Crystal; Symmetry; Method; Remark; Result; measured
Sm2ScTaO7; Imma; hybrid DFT (HSE06); -; "density ρ 7.39 g/cm³; E_compound − E_competing phases 11 meV per atom"; -
Ti₄AlC₃; P6₃/mmc; r²SCAN, harmonic; -; "maximum phonon frequency (r2SCAN) 725 cm^-1; minimum r2SCAN phonon frequency at cell-doubling zone-boundary points (negative if imaginary) 39 cm^-1; ω_upper/ω_lower of the lowest phonon gap (r2SCAN, 1 if none) 1.03; volumetric heat capacity at 298 K in the harmonic approximation (r2SCAN) 2.492 MJ/(m³·K)"; -
K₂ZnO₂(010) surface; Ibam; DFT (r2SCAN); -; ionisation energy 2.69 eV; -
geikielite (MgTiO₃); -; a learned potential, at 300 K with vibrations, on a structure that the potential relaxed and DFT didn't; -; vibrationally corrected equilibrium volume at room temperature (machine learning interatomic potential) 10.26 Å³ per atom; volume = 10.25 Å³/atom (diffraction)
Ca₅Cu₂; C2/c; DFT (r2SCAN); -; "shear modulus G 11 GPa; elastic modulus 29 GPa"; -
Ti₂W₂C₃; C2/m; DFT (r2SCAN); -; incompressibility 262 GPa; -
CeIr2P2; P4/nmm; DFT (r2SCAN); -; atomic volume 16.5 Å³ per atom; -
Sc₂PdIn₈; P4/mmm; DFT (r2SCAN); -; "mean imaginary relative permittivity ε″ due to interband transitions in the 800–2500 nm range 43.6; average 700–1350 nm optical absorption per particle volume for a small spherical nanoparticle in water 3.78 μm² per μm³; average 400–700 nm optical absorption per particle volume for a small spherical nanoparticle in water 12.5 μm² per μm³"; -
InTa₂Se₄; P-6m2; DFT (r2SCAN); -; theoretical band-gap energy 0.00 eV; -
Cu₂ZnSiTe₂S₂; P1; r²SCAN+rVV10; -; magnetic moment 0.00 μB/atom; -
EuCd₂I₆; R-3m; Boltzmann equation in r²SCAN+rVV10; without scattering by spins; average lattice thermal conductivity at room temperature (r2SCAN+rVV10) 0.80 W/m-K; -
beta-SeO₂; Pmc2₁; HSE06+D3; -; "theoretical lowest direct bandgap 5.64 eV; theoretical E_gap with SO coupling 5.28 eV; density ρ 4.37 g/cm³; E_compound − E_competing phases 7 meV per atom"; SeO2 (downeyite, P42/mbc): density = 4.15 g/cm³